Computed values

cesium tin(IV) iodide [Fm-3m], +1% uniaxial strain along [111]
functional: PET-OMat-S (machine-learned potential)
E(ε) − E(0): 0.097 meV atom⁻¹
uniaxial stress (+ tensile, − compressive): 0.069 GPa

GaAl2P2As [Imm2]
functional: PET-OMAD-S (machine-learned potential)
volume per atom: 21 Å3/atom

CuGeSeTe [P4/mmm]
functional: PBEsol
min. optical phonon freq. at Γ (imag. as negative): -149.1 cm^-1

Dy2Co3NiGe4 [P-4m2]
functional: PBE
unit cell dimension a: 3.976 Å
c: 10.07 Å

NiRu [P4/mmm]
functional: PBE
remark: without LO-TO splitting
highest optical phonon frequency at Γ: 236 cm^-1

Li2ZrMoO6 [R3], at 5 GPa
functional: PBEsol
remark: doubtful
average electron effective mass: 1.43 m₀

Sr2MgReO6 [Fm-3m]
functional: PBE
volume per atom: 13 Å3/atom
measured: Sr2MgReO6 (I4/mmm): volume = 12.30 Å³/atom (diffraction)

Y2Sc2InN5 [Cm]
functional: PET-OMat-S (machine-learned potential)
remark: without LO-TO splitting
highest optical phonon frequency at Γ: 531 cm^-1